Simulation summary

We ran DFT-r2SCAN on a two-dimensional crystal of HfPtS2Te2 (in-plane uniaxial ε = +1%, ⊥ shortest lattice translation) and found that its calculated band gap is 0.00 eV.

When Ga2PCl (space group P-6m2) is calculated with rev-vdW-DF2, the density is 2.977 g/cm³, the mean distance to the nearest neighbour is 2.475 Å, the lattice constant a is 3.856 Å, the lattice constant c is 17.84 Å and the mean distance from the P site to its 3 nearest neighbours is 2.278 Å.

When Ba3ZrHf2O9 (space group P4/mmm, tetragonal) is calculated with DFT (LDA) (remark: doubtful: it includes the strain energy of another functional's geometry), the energy of formation is -3.69 eV/atom.

When ordered Ta5Ge2.5Si0.5 (space group Fmm2, orthorhombic) (+2.4% (001) biaxial strain) is calculated with MACE-MPA-0 (machine-learned potential), the volume is 16.9 Å³/atom.

When fluorite cadmium difluoride is calculated with DFT-r2SCAN, the calculated smallest direct gap is 4.239 eV. As measured, CdF2 (Fm-3m) has a smallest direct gap of 8.4 eV.

We ran DFT-PBEsol on Ga2CS (space group R3m, rhombohedral) (uniaxially strained by +2% along [0001]) and found that its energy relative to the unstrained cell is 2.401 meV/atom and its uniaxial stress, positive in tension is 2.460 GPa.

When ordered In0.5Al1.5O3 (space group R3, rhombohedral) is calculated with BLYP, the volume is 10.0 Å³/atom.

When Ni2Zn2SbAs (space group P4mm, tetragonal) (uniaxially strained by -1% along [001]) is calculated with DFT-PBE, the density of states within about 0.2 eV of the Fermi level is 0.402 states/eV per atom.

When Li2O (space group Pn-3m) is calculated with PET-OMat-S (machine-learned potential), the volume is 12.2 Å³/atom. When Li2O (Fm-3m) is measured, the volume is 8.22 Å³/atom (diffraction).

When MoO2 (space group I4/m) is calculated with DFT-PBE, the volume is 14.5 Å³/atom. In experiments on MoO2 (P21/c), the volume is 10.83 Å³/atom (diffraction).

When BaCo2AsPO8 (space group R3, rhombohedral) ((0001) plane strained biaxially by -3%, remaining dimensions unchanged) is calculated with PET-OMat-S (machine-learned potential), the energy relative to the unstrained cell is 18.07 meV/atom and the mean in-plane stress, positive in tension is -7.739 GPa.

We ran DFT-HSE06 on TiSn3S7Se (space group P3m1, trigonal) (-4.5% [11-20] uniaxial strain, lateral dimensions fixed) and found that its calculated smallest direct gap is 0.397 eV.